1. A-type Ce₂O₃: r2SCAN+D4 volume 15.6 Å³/atom; vs lab value: Ce2O3 (P321): volume = 15.80 Å³/atom (diffraction)
2. Mo₃Ni₂O₈ (space group P6₃mc): PBE+D3 (remark: D3 may have made this false; in its own antiferromagnetic order) net moment 0.00 μB/atom